DFT results

DFT (r2SCAN) gives La2Co15Ni2 (R-3m) a maximum local magnetic moment of 1.92 μB, a saturation magnetization of 1.21 T, an abs(P(E_F)) of 67 % and an E(lowest non-FM order) − E(FM) of 132 meV per magnetic atom. DFT (r2SCAN) predicts that AlIrO3 (R3c) has a formation enthalpy of -1.87 eV per atom. DFT (r2SCAN) gives AgTaO3 (R-3c) a cell volume per atom of 12.1 Å³/atom. Experimentally, AgTaO3 (R3c) has a volume of 12.10 Å³/atom (diffraction). DFT (r2SCAN) gives LiMn2Hg (Fm-3m) a computed band gap of 0.00 eV.